First-principles data

monoclinic NiCr₂S₄ (space group #11) by r²SCAN+rVV10 (remark: the magnetic order is undecided) => maximum magnetic moment on an individual atom 2.60 μ_B, μ0M 0.00 T, absolute DOS spin polarization at EF 0.0 %; vs measured: NiCr2S4 (monoclinic, C2/m): ordered moment = 2 μB (for Cr, neutron diffraction)
Heusler Pd₂ZrAl by r2SCAN => shear elastic modulus 8 GPa, elastic modulus (E) 22 GPa
monoclinic SrCaMnSb₂ (space group #9) by r2SCAN => maximum magnetic moment on an individual atom 4.12 μ_B, μ0M 0.00 T, E(lowest non-FM order) − E(FM) -86 meV per magnetic atom
3R-MoSeS (space group #160) by HSE06 => theoretical bandgap 1.37 eV; vs measured: MoSeS (Janus 1H monolayer, P3m1): optical gap = 1.75 eV (monolayer, 77 K, photoluminescence)
cubic Cs₂CrSiN₄ (space group #216) by r²SCAN+rVV10 => mean atomic volume 16.0 Å^3/atom
NiTcO3 (space group R3) by r²SCAN+U => E_f -1.52 eV/atom
Tl5Se2I (space group I4/mcm) by HSE06+D3 => E_f -0.46 eV/atom; vs measured: formation enthalpy = -345.3 kJ/mol, or -0.4473 eV/atom (298 K, EMF)
tetragonal LiCeIrSi₂ (space group #129) by r2SCAN => magnetic moment 0.00 μ_B/atom
Ruddlesden–Popper Ba₃Sn₂O₇ by r2SCAN => E_f -2.55 eV/atom
rhombohedral LiMnRe₃O₁₂ (space group #146) by r²SCAN+U => E_f -1.99 eV/atom
orthorhombic Co₂NiZn (space group #51) by r2SCAN => E_f -0.04 eV/atom
tetragonal EuCuSeF (space group #129) by r²SCAN+rVV10 => E_f -2.23 eV/atom
tetragonal Cs₂KLiBr₄ (space group #121) by r²SCAN+rVV10 => E_f -1.90 eV/atom
cubic Co₂MoGa (space group #225) by r2SCAN => magnetic moment 0.75 μ_B/atom
trigonal MnCrSbO₆ (space group #149) by PBE => theoretical bandgap 0.46 eV
PdPtI4 (space group C2/c) by optB86b-vdW => magnetic moment 0.00 μ_B/atom